At the LDA level, Sc2NiPd (P4/mmm) (remark: doubtful: it includes the strain energy of another functional's geometry) shows a formation energy per atom of -0.69 eV per atom.
At the MS-PBEl level, Cd5Sr (F-43m, No. 216) shows a volume of 25.4 A^3/atom.
According to HSE06, CuHgBeTe3 (Imm2, No. 44) (remark: doubtful: it includes the strain energy of another functional's geometry) has a formation energy per atom of -0.22 eV per atom.
At the r²SCAN level, In2NiYb (Cmcm, No. 63) shows a lattice parameter a of 4.280 Å, a b-axis length of 10.28 Å, a cell parameter along the c axis of 7.533 Å, a crystallographic density Dx of 9.244 g/cm³, an average nearest-neighbor distance ⟨dNN⟩ of 2.714 Å and a smallest first-neighbour distance of indium of 2.657 Å. In the lab, it shows a = 4.307, b = 10.33, c = 7.581 Å (diffraction, on the paper's own axes).